PBEsol predicts that CrWO6 (No. 4) (+1.8% shear strain between [001] and [100]) has a mean nearest-neighbour distance of 1.714 angstrom, a minimum first-shell coordination distance d_min of W of 1.783 angstrom and a longest center-to-vertex distance in the W coordination polyhedron of 2.140 angstrom.
LDA predicts that L10 AlTi has a mean density of states in a window of roughly ±0.2 eV centred on E_F of 0.920 states/eV per atom and an average band velocity magnitude at E_F of 3.632 10⁵ m/s.
SevenNet-l3i5+D3(BJ) (machine-learned potential) gives tungstenite (WS2) (No. 194) (-1.5% uniaxial strain along [11-20]) (remark: without LO-TO splitting) an ω_max(Γ) of 441 cm-1. In the lab, unstrained WS2 (P63/mmc) shows a highest zone-centre phonon of 438.3 cm⁻¹ (powder, 300 K, infrared reflectance).
PBEsol gives RhSnSrO4 (No. 107) a formation energy of -1.53 eV per atom.